Simulation summary

G₀W₀@r2SCAN gives PdCl3 [C2] (start: r²SCAN) a lowest direct Eg^QP (G0W0 from r2SCAN) of 0.81 eV and a G₀W₀/r²SCAN gap difference Eg(direct) − Eg(fundamental) of 0.03 eV.
G₀W₀@r2SCAN predicts that double perovskite Ba2InNbO6 has a lowest direct Eg^QP (G0W0 from r2SCAN) of 5.53 eV and a G₀W₀/r²SCAN gap difference Eg(direct) − Eg(fundamental) of 0.06 eV.
When LaAlO3 (R-3c) is measured, the band gap is 5.6 eV (perovskite). G₀W₀@r2SCAN predicts that rhombohedral LaAlO3 [R-3c] has a lowest direct Eg^QP (G0W0 from r2SCAN) of 6.14 eV and a G₀W₀/r²SCAN gap difference Eg(direct) − Eg(fundamental) of 0.11 eV.
G₀W₀@r2SCAN predicts that tetragonal BaSrO2 [P4/mmm] has a lowest direct Eg^QP (G0W0 from r2SCAN) of 4.03 eV and a G₀W₀/r²SCAN gap difference Eg(direct) − Eg(fundamental) of 0.02 eV.
G₀W₀@r2SCAN gives hexagonal CaMg2(SO4)3 [P6_3/m] (start: r²SCAN) a lowest direct Eg^QP (G0W0 from r2SCAN) of 9.85 eV and a G₀W₀/r²SCAN gap difference Eg(direct) − Eg(fundamental) of 0.10 eV.
G₀W₀@r2SCAN predicts that triclinic Re3Se4Cl [P-1] (start: r²SCAN) has a lowest direct Eg^QP (G0W0 from r2SCAN) of 2.11 eV and a G₀W₀/r²SCAN gap difference Eg(direct) − Eg(fundamental) of 0.19 eV.
G₀W₀@r2SCAN gives Li5CuO3 [Cmme] (start: r²SCAN) a lowest direct Eg^QP (G0W0 from r2SCAN) of 3.10 eV and a G₀W₀/r²SCAN gap difference Eg(direct) − Eg(fundamental) of 0.00 eV.
G₀W₀@r2SCAN predicts that spinel Er2MgSe4 (remark: 4f levels left out) has a lowest direct Eg^QP (G0W0 from r2SCAN) of 3.06 eV and a G₀W₀/r²SCAN gap difference Eg(direct) − Eg(fundamental) of 0.00 eV.
G₀W₀@r2SCAN predicts that trigonal MgZn2As2 [P-3m1] has a lowest direct Eg^QP (G0W0 from r2SCAN) of 1.70 eV and a G₀W₀/r²SCAN gap difference Eg(direct) − Eg(fundamental) of 0.81 eV.
Measurements on SrHfO3 (Pnma) find a band gap of 6.1 eV (film, spectroscopic ellipsometry). G₀W₀@r2SCAN predicts that orthorhombic SrHfO3 [Imma] has a lowest direct Eg^QP (G0W0 from r2SCAN) of 6.42 eV and a G₀W₀/r²SCAN gap difference Eg(direct) − Eg(fundamental) of 0.10 eV.
G₀W₀@r2SCAN gives LaYCI2 [R3m] (start: r²SCAN) a lowest direct Eg^QP (G0W0 from r2SCAN) of 1.38 eV and a G₀W₀/r²SCAN gap difference Eg(direct) − Eg(fundamental) of 0.00 eV.
G₀W₀@r2SCAN predicts that monoclinic KSb2 [C2/m] (start: r²SCAN) has a lowest direct Eg^QP (G0W0 from r2SCAN) of 1.11 eV and a G₀W₀/r²SCAN gap difference Eg(direct) − Eg(fundamental) of 0.33 eV.
G₀W₀@r2SCAN gives tetragonal LuOBr [P4/nmm] a lowest direct Eg^QP (G0W0 from r2SCAN) of 6.55 eV and a G₀W₀/r²SCAN gap difference Eg(direct) − Eg(fundamental) of 0.13 eV.
G₀W₀@r2SCAN predicts that AgCoP2Se6 [P-31c] (start: r²SCAN) has a lowest direct Eg^QP (G0W0 from r2SCAN) of 0.99 eV and a G₀W₀/r²SCAN gap difference Eg(direct) − Eg(fundamental) of 0.00 eV.
G₀W₀@r2SCAN gives SnIBr [Pnma] (start: r²SCAN) a lowest direct Eg^QP (G0W0 from r2SCAN) of 3.50 eV and a G₀W₀/r²SCAN gap difference Eg(direct) − Eg(fundamental) of 0.03 eV.
Experimentally, GeSe (Pnma) has a smallest direct gap of 1.15 eV (single crystal, room-temperature absorption). G₀W₀@r2SCAN gives orthorhombic GeSe a lowest direct Eg^QP (G0W0 from r2SCAN) of 1.53 eV and a G₀W₀/r²SCAN gap difference Eg(direct) − Eg(fundamental) of 0.00 eV.